Task: estimate the N12 result for CuHf2As3 (P-4m2).
Answer: volume per atom 17.0 Å³ per atom

Q: What does GGA-PBEsol give for Sr2ZnO3 (Immm)?
A: The volume per atom is 14.7 Å³ per atom.

Task: estimate the r²SCAN result for L12 NbRu3.
Answer: volume per atom 14.5 Å³ per atom

Task: estimate the OFR2 result for Y4AsBiSb2 (Cmmm) ((001)-plane biaxial strain: -1.2%).
Answer: volume per atom 27.6 Å³ per atom

Q: What does HSE give for MnPd5 (P-62m) (remark: not the ground state)?
A: The volume per atom is 15.1 Å³ per atom.

Q: What does GGA-PBEsol give for La3Cd2 (I4/mmm)?
A: The volume per atom is 29.4 Å³ per atom.

Task: estimate the r²SCAN result for gallium mononitride (+2.4% axial strain in the [1-100] direction).
Answer: volume per atom 11.6 Å³ per atom
In experiments on unstrained GaN (P63mc), the volume is 11.52 Å³/atom (diffraction).

Q: What does GGA-PBEsol give for ordered BeSn0.5Si0.5As2 (I-4) ((110)-plane biaxial strain: -0.8%)?
A: The volume per atom is 20.0 Å³ per atom.